rhombohedral Y14N9S5 (R-3m) by DFT (r2SCAN) -> shear modulus 94 GPa, Young's modulus 230 GPa
trigonal SrZr2N3 (P-3m1) by DFT (r2SCAN) -> shear modulus 134 GPa, Young's modulus 325 GPa
orthorhombic V2SiO5 (Fddd) by r²SCAN+U -> shear modulus 73 GPa, Young's modulus 195 GPa
chalcopyrite AgInS2 by r²SCAN+rVV10 -> shear modulus 13 GPa, Young's modulus 38 GPa
Hg2Zn3Se5 (Imm2) by r²SCAN+rVV10 -> shear modulus 22 GPa, Young's modulus 58 GPa
trigonal SmAl2C2 (P-3m1) by DFT (r2SCAN) -> shear modulus 125 GPa, Young's modulus 295 GPa
orthorhombic Rb5HoO4 (Pmmn) by r²SCAN+rVV10 -> shear modulus 6 GPa, Young's modulus 18 GPa
tetragonal TaNbNi8 (P4/m) by DFT (r2SCAN) -> shear modulus 79 GPa, Young's modulus 213 GPa
trigonal Rh6Sn5Bi (P3) by DFT (r2SCAN) -> shear modulus 52 GPa, Young's modulus 140 GPa
tetragonal Pd5SnGe2 (I4/mcm) by DFT (PBEsol) -> shear modulus 40 GPa, Young's modulus 111 GPa
orthorhombic Pb2TeS (Pmn21) by DFT (r2SCAN) -> shear modulus 19 GPa, Young's modulus 49 GPa
VB4 (Pnnm) by DFT (r2SCAN) -> shear modulus 245 GPa, Young's modulus 544 GPa
tetragonal Zr5N4 (I4/m) by DFT (r2SCAN) -> shear modulus 113 GPa, Young's modulus 290 GPa
NaHg5 (Immm) by DFT (r2SCAN) -> shear modulus 4 GPa, Young's modulus 12 GPa
orthorhombic RaHg2Po3 (Cmcm) by r²SCAN+D4 -> shear modulus 12 GPa, Young's modulus 30 GPa
monoclinic FeSbO3 (Cm) by r²SCAN+U -> shear modulus 39 GPa, Young's modulus 101 GPa
orthorhombic ScSi2 (Cmcm) by DFT (r2SCAN) -> shear modulus 74 GPa, Young's modulus 175 GPa
monoclinic Mg3TeSe2 (Cc) by r²SCAN+rVV10 -> shear modulus 16 GPa, Young's modulus 42 GPa
tetragonal TlAuS (P42/nmc) by DFT (r2SCAN) -> shear modulus 5 GPa, Young's modulus 13 GPa
rhombohedral Pd3BH (R-3c) by DFT (r2SCAN) -> shear modulus 41 GPa, Young's modulus 115 GPa
rhombohedral RbB2AsO6 (R-3) by DFT (r2SCAN) -> shear modulus 45 GPa, Young's modulus 112 GPa
Bi2Al4O9 (Pbam) by DFT (r2SCAN) -> shear modulus 79 GPa, Young's modulus 194 GPa
triclinic TlMg2SbO6 (P-1) by r²SCAN+rVV10 -> shear modulus 53 GPa, Young's modulus 140 GPa
Ti3GeC2 MAX phase by DFT (r2SCAN) -> shear modulus 138 GPa, Young's modulus 332 GPa; vs measured: shear modulus = 142 GPa (300 K, ultrasonic pulse echo), Young's modulus = 343 GPa (312 MAX phase)
1T-RhTe2 by DFT (r2SCAN) -> shear modulus 17 GPa, Young's modulus 47 GPa
orthorhombic BaMg2Si2O7 (Pnma) by DFT (r2SCAN) -> shear modulus 31 GPa, Young's modulus 79 GPa
FeNiPt (P3112) by DFT (r2SCAN) -> shear modulus 77 GPa, Young's modulus 206 GPa
rhombohedral ZnBeTe2 (R3m) by r²SCAN+rVV10 -> shear modulus 32 GPa, Young's modulus 80 GPa
L12 ZrIr3 by r²SCAN+rVV10 -> shear modulus 170 GPa, Young's modulus 428 GPa
orthorhombic OsGaP (Aea2) by DFT (r2SCAN) -> shear modulus 77 GPa, Young's modulus 203 GPa
orthorhombic LiBaYSe3 (Cmcm) by r²SCAN+rVV10 -> shear modulus 27 GPa, Young's modulus 68 GPa
LuWC2 (R-3m) by DFT (r2SCAN) -> shear modulus 190 GPa, Young's modulus 457 GPa